| formula | space group | system | theory | remark | result | experiment |
|---|---|---|---|---|---|---|
| CdHg4S5 | I-4m2 | - | DFT-PBE | - | lowest optical phonon frequency at Γ (imaginary shown as negative) 23.66 cm^-1 | - |
| BiAsTa2O4S4 | - | sheet, on the lattice of BiPTa2O4S4 | DFT-HSE06 | - | calculated band gap Eg 3.13 eV | - |
| SnBi₂P₂I₂ | R3m | at 6 GPa | rev-vdW-DF2 | - | average DOS within approximately ±0.2 eV of the Fermi level 0.473 states/eV per atom | - |
| AlBNAs | P-6m2 | - | PET-MAD-S 1.6+D3(BJ) (machine-learned potential) | - | G_VRH 42.25 GPa; aggregate Young's modulus Y (VRH) 107.3 GPa; C11 410.1 GPa; C12 145.8 GPa; C13 1.08 GPa; C33 31.32 GPa | - |
| intermetallic FeCo₆Pt₇ | P4/mmm | - | vdW-DF-cx | - | magnetic moment per atom 1.20 μ_B/atom | - |
| dolomite-type CaB₂SnO₆ | - | - | DFT (LDA) | - | average electronic part of the relative permittivity 3.388; n_avg (long-wavelength limit, mean over directions) 1.841; birefringence Δn (ne − no) -0.156 | refractive index 1.66 (at 589 nm, along c, mineral optical data), size of the birefringence 0.118 (nordenskioldine) |
| ordered Mg₀.₂₅Zn₀.₇₅O | P3m1 | +4.5% uniaxial strain along [0001], other dimensions held | DFT-PBEsol | without LO-TO splitting | maximum zone-center phonon frequency (no LO-TO splitting) 558 cm^-1 | - |
| ordered Cd₀.₅Zn₀.₅Te | R3m | - | DFT-HSE06 | - | calculated band gap Eg 1.45 eV | - |